First-principles data

## monoclinic Ge1 K1 Ni1 O4 (space group Cc, No. 9)
r2SCAN results
highest spin moment of any atom: 1.970 μB

## hexagonal Mo1 S4 Ti1 (space group P-6m2, No. 187), external pressure of 2 GPa
PBE+D3(BJ) results
(V − V_0)/V_0: -3.635 %

## B2 CdAu (space group Pm-3m)
PBE results
volume: 18.8 Å³ per atom
experimental value: volume = 18.30 Å³/atom (diffraction)

## monoclinic Ir1 Pt7 Si8 (space group Pm, No. 6)
r2SCAN results
E_form: -0.72 eV/atom